Simulation summary

Ca5Rh14B10 (Fmmm); r2SCAN; K0 192 GPa
Sc5Ge2Te2 (Cmce); r2SCAN; K0 71 GPa
CuIn2AsTe2 (Imm2); r²SCAN+rVV10; K0 51 GPa
KSr2Si3O8(OH) (P-1); r2SCAN; K0 83 GPa
corundum-type thallium sesquioxide; r2SCAN; K0 130 GPa; vs measured: Tl2O3 (cubic bixbyite-type, Ia-3): bulk modulus = 156 GPa (300 K, high-pressure angle-dispersive powder XRD)
RbZr5S8 (C2/m); r2SCAN; K0 59 GPa
Mn6Co6Ga3Ge (R-3m); r2SCAN; K0 146 GPa
MnP-type platinum monogermanide (Pnma); PBEsol; K0 168 GPa
NiRhSn4 (P4/mmm); r2SCAN; K0 103 GPa
Tb3Pt4Ga4 (Immm); r2SCAN; K0 129 GPa
NaSbTe2 (R-3m); r2SCAN; K0 31 GPa
Mn2Pd6Cu (P42/mnm); r2SCAN; K0 161 GPa
Ta3W (Immm); r2SCAN; K0 226 GPa
NaSr6Nb(BO3)6 (R-3); r2SCAN; K0 61 GPa
Ta4CoC2 (Cmcm); r2SCAN; K0 268 GPa
PtGeSe (Pca21); r²SCAN+rVV10; K0 140 GPa
manganese(II) orthosilicate olivine; r²SCAN+U; K0 129 GPa; vs measured: bulk modulus = 128.8 GPa (ultrasonic resonance)
ScCdSn (I4/mmm); r²SCAN+rVV10; K0 75 GPa
Hf3OsCu2 (P-3m1); r2SCAN; K0 165 GPa
Ta3W2 (I4/mmm); r2SCAN; K0 241 GPa; vs measured: Ta0.6W0.4 (alloy, Im-3m): bulk modulus = 237.9 GPa (298 K, ultrasonic pulse superposition)
Hf4NbN5 (I4/m); PBEsol; K0 292 GPa
Be2Ge2As3P (C2); r²SCAN+rVV10; K0 82 GPa
Zr3InS (Cmcm); r²SCAN+rVV10; K0 122 GPa
PbMg7Mo16O32 (I-42m); r²SCAN+U; K0 153 GPa